compound; symmetry; measured; method; remark; polycrystalline shear modulus G [GPa]; orientation-averaged Young's modulus [GPa]; orientation-averaged Poisson's ratio; elastic stiffness constant C11 [GPa]; elastic stiffness constant C12 [GPa]; elastic stiffness constant C13 [GPa]
aluminium nitride (AlN); -; shear modulus = 137 GPa (ceramic, 298 K, hot-pressed), Young's modulus = 340 GPa (98% AlN ceramic), Poisson's ratio = 0.25 (hexagonal, ceramic), C11 = 411 GPa (wurtzite, single crystal, Brillouin scattering), C12 = 149 GPa (wurtzite, 298 K), C13 = 100 GPa; HSEsol; -; 131; 327; 0.249; 413; 147; 115
Y-124 (Ba₂YCu₄O₈); Cmmm; -; revTPSS; -; 50.7; 134; 0.321; 281; 83.2; 112
orthorhombic Fe₇C₃; Pnma; -; HSE06+D3; perhaps far from converged in the k-mesh; 76.3; 201; 0.319; 287; 118; 106
chalcopyrite CdGeAs2; I-42d; shear modulus = 28 GPa, Young's modulus = 76.2 GPa, Poisson's ratio = 0.315, C11 = 94.5 GPa (tetragonal, single crystal, 298 K), C12 = 59.6 GPa (tetragonal, single crystal, 298 K), C13 = 59.7 GPa (chalcopyrite, single crystal, 290 K, ultrasonic wave velocity); r2SCAN+D4; -; 31.3; 80.6; 0.288; 94.6; 48.4; 50.7